First-principles data

CsPd9Ag6S2 (space group P-3); r2SCAN (remark: the magnetic order is undecided); maximum magnetic moment on an individual atom 0.09 μ_B; J$_s$ 0.03 T; abs(P(E$_F$)) 22 %; FM stabilisation energy against the most favourable competing order 1 meV per magnetic atom
CuZnAsO4 (space group R3); HSE06; net magnetization 0.00 μB per atom
AlBa$_3$O$_4$F (space group I4/mcm); r²SCAN+rVV10; mean atomic volume 16.5 Å³ per atom
AlN (aluminum nitride) (space group Pbca); HSE06; theoretical electronic band gap 5.30 eV; vs measured: AlN (phase not stated): band gap 6.2 eV (extrapolated to 0 K, Varshni fit)
HfAuMgAgO$_4$ (space group Pmma); r2SCAN; net magnetization 0.00 μB per atom
TiTe (titanium monotelluride) (space group P$\bar{6}$m2), face: (0 0 1); PBEsol, with faces that a learned potential relaxed and DFT didn't; energy of formation of a 5 nm nanocrystal based on surface slabs optimised with an ML potential instead of DFT -0.557 eV atom⁻¹
Ti$_3$GeO$_8$ (space group P$\bar{4}$m2); r²SCAN+U; theoretical smallest direct band-gap energy E$_g$,dir 2.96 eV
Mg$_6$Sc$_{15}$B$_{18}$F$_2$ (space group P31m); r2SCAN; weighted surface energy γ̄ (Wulff shape) 0.75 J/m2; percentage area of the main crystallographic form in the equilibrium habit 71 %; Wulff shape flatness 5.02; elongation of the Wulff shape 1; Wulff shape sphericity Ψ 0.62; E$_{form}$ (5 nm NP) -0.711 eV atom⁻¹
RuP$_2$O$_6$ (space group C2/c); HSE06; theoretical electronic band gap 3.60 eV
AuW$_2$Ti (221) surface (space group P4$_2$/mmc); r2SCAN; workfunction 4.19 eV
RhMnLu$_2$O$_6$ (space group P$\bar{1}$); HSE06; theoretical electronic band gap 2.37 eV
La$_4$GeN$_3$ (space group P2$_1$/m); r2SCAN; formation energy per atom -1.35 eV atom⁻¹
TlIn$_2$B$_3$O$_9$ (space group P$\bar{3}$c1); r²SCAN+rVV10; DOS effective mass of electrons m$_{de}$ 0.55 m_e; hole DOS mass 6.13 m_e; smallest splitting between the lowest and next conduction bands near the conduction band minimum 0.15 eV; electron effective mass in the lightest direction 0.42 m_e; heaviest principal electron mass 1.02 m_e; energy of the lowest opposite-spin conduction state above the conduction band minimum 0.00 eV
Na2Sc6Hf3N6 (space group P63/mmc); r²SCAN+rVV10 (remark: the magnetic order is undecided); maximum magnetic moment on an individual atom 0.16 μ_B; J$_s$ 0.00 T; abs(P(E$_F$)) 0.00 %; FM stabilisation energy against the most favourable competing order 0.0 meV per magnetic atom
PtPdSe$_2$ (space group P4$_2$/m), v$_{\mathrm{Se}}^{0}$; r2SCAN; ΔM$_{tot}$ per vacancy 0.00 μ_B
AlP (space group Fd-3); r2SCAN; net magnetization 0.00 μB per atom
Y$_{11}$NaC$_6$ (space group Cm); r2SCAN (remark: the magnetic order is undecided); maximum magnetic moment on an individual atom 0.06 μ_B; J$_s$ 0.08 T; abs(P(E$_F$)) 27 %
PdBaO$_3$ (space group P6$_3$/mmc); HSE06; theoretical smallest direct band-gap energy E$_g$,dir 1.64 eV
AgCrSe$_2$ (silver chromium diselenide) (space group R3m); r²SCAN+rVV10; maximum magnetic moment on an individual atom 2.91 μ_B; J$_s$ 0.00 T; FM stabilisation energy against the most favourable competing order -2 meV per magnetic atom; vs measured: ordered moment 2.53 μB (for Cr, at 1.5 K, by neutron diffraction, on a powder), saturation moment per atom 0.7 μB (hexagonal delafossite-type, polar R3m, single crystal, in a saturating field, pulsed-field magnetization)
TlGa$_9$O$_{10}$H$_{10}$F$_{20}$ ($\bar{2}$11) surface (space group P$\bar{1}$); r2SCAN; ionization energy 8.99 eV
Ga$_2$Rh$_4$HfLi (113) surface (space group P4/mmm); r2SCAN; workfunction 4.04 eV
Ni3InSn4Sb (space group P-3m1); r2SCAN; mean atomic volume 20.1 Å³ per atom
LiBC$_8$ (space group C2/m); r2SCAN; mean atomic volume 9.4 Å³ per atom
GaAlO3 (space group P21/c), (100) surface; r2SCAN; specific surface energy 1.60 J/m2
Fe$_7$Ti$_4$Si (space group P$\bar{3}$m1); r2SCAN; maximum magnetic moment on an individual atom 2.59 μ_B; J$_s$ 0.82 T; abs(P(E$_F$)) 9 %
LiGeSi2As3 (space group P63/m); r²SCAN+rVV10; mean atomic volume 24.5 Å³ per atom
Tl$_2$Se$_3$ (thallium(III) selenide) (space group R$\bar{3}$m), (10$\bar{1}$4) surface plane; r²SCAN+rVV10; workfunction 4.62 eV
Ca7CuZn8O16 (space group Pmn21); r²SCANh (remark: the magnetic order is undecided); maximum magnetic moment on an individual atom 0.67 μ_B; J$_s$ 0.03 T; FM stabilisation energy against the most favourable competing order 0.0 meV per magnetic atom
Ni$_2$Cs$_3$Se$_4$ (space group P$\bar{1}$); r2SCAN; formation energy per atom -0.89 eV atom⁻¹
Ta$_3$Hf$_2$C$_5$ (space group C2/m); r2SCAN; compression modulus 302 GPa
Sn$_9$HgSe$_{18}$ (space group R3m); r²SCAN+rVV10; formation energy per atom -0.38 eV atom⁻¹
Pd5Cu2In (space group P4/mmm); r2SCAN; crystal density 11.00 g/cc; atomisation energy per atom 4.14 eV atom⁻¹; electronic density of states at the Fermi level N(E$_F$) 0.468 per eV per atom